Computed values

GFN1-xTB (tight binding) gives hexagonal boron nitride (+1.6% [1-100] uniaxial strain) (remark: without LO-TO splitting) a highest Γ-point phonon frequency of 1233 cm^-1. Experiment gives unstrained BN (hexagonal layered (h-BN), P63/mmc) a highest zone-centre phonon of 1365 cm⁻¹ (powder, Raman spectroscopy).
optB88-vdW gives ordered Ta₀.₅Nb₀.₅Ir in P4/mmm, no. 123 (remark: without LO-TO splitting) a highest Γ-point phonon frequency of 223 cm^-1.